Calculated properties

1. VCu5 [P2/m, No. 10]: PBEsol+DMFT computed band gap 0.0 eV
2. IrNiSe4 [C2/m, No. 12], freestanding sheet, 3 layers thick: HSE06+D3(BJ) computed band gap 0.0 eV
3. IrRh8 [I4/mmm], (001) surface, 3.8 Å film: hybrid DFT (HSE06) computed band gap 0.0 eV
4. Ru2CoNi [R-3m], (11-20) surface, 5.2 Å film: hybrid DFT (HSE06) computed band gap 0.0 eV
5. Rb3BAs2 [C2/c], (110) surface, 6.5 Å film: hybrid DFT (HSE06) computed band gap 1.5 eV
6. SrGaAlSe4 [P4/nbm]: DFT (r2SCAN) computed band gap 2.3 eV
7. CsBrF6 [R-3m]: TM computed band gap 4.2 eV
8. CdHg3ZnTe5 [Imm2], (100) surface, 9.1 Å film: hybrid DFT (HSE06) computed band gap 1.5 eV
9. AgCrTe2 [R-3m, No. 166], (11-20) surface plane, 5.9 Å thick film: DFT (r2SCAN) computed band gap 0.0 eV
10. SrCa2Zn3 [P4/mmm, No. 123]: vdW-DF3-opt2 computed band gap 0.0 eV
11. Li2CdGeS4 [Pmn21], (010) surface, 13.6 Å film: HSEsol computed band gap 3.6 eV; vs measured: bulk Li2CdGeS4 (Pmn21): band gap 3.15 eV
12. La2Ni3Si2 [C2/m, No. 12], (001) surface plane, 5.9 Å thick film: PBEsol+DMFT computed band gap 0.0 eV
13. Y3ScAl4 [P4/mmm, No. 123], (110) surface plane, 9.9 Å thick film: HSEsol computed band gap 0.0 eV
14. Ti2RuPtBi2 [I-42d]: HSE12 computed band gap 1.4 eV
15. Rb2VF2Cl4 [C2/m], (110) surface, 5.6 Å film: hybrid DFT (HSE06) computed band gap 3.1 eV
16. LaScCu4 [P6/mmm, No. 191]: hybrid DFT (HSE06) computed band gap 0.0 eV
17. Pt3Pd2Cu [P-3m1, No. 164], (10-10) surface plane, 4.7 Å thick film: DFT (r2SCAN) computed band gap 0.0 eV
18. NiSi [Pmmn, No. 59]: hybrid DFT (HSE06) computed band gap 0.0 eV; vs measured: NiSi (Pnma): band gap 0 eV (a metal, no gap)
19. ordered Hf0.5Zr0.5Zn2 [Immm, No. 71], (100) surface plane, 4.3 Å thick film: HISS computed band gap 0.0 eV
20. Mg6Sn2O [P-3m1, No. 164]: hybrid DFT (HSE06) computed band gap 0.0 eV
21. TaNb2VS10 [Pm, No. 6]: B1WC computed band gap 1.6 eV
22. In2AlAs3 [Imm2, No. 44]: DFT (PBEsol) computed band gap 0.3 eV
23. Ru5Rh [P-6m2], (11-20) surface, 5.4 Å film: DFT (r2SCAN) computed band gap 0.0 eV
24. SrAg2GaS4 [I-42m, No. 121], (100) surface plane, 16.8 Å thick film: HISS computed band gap 0.0 eV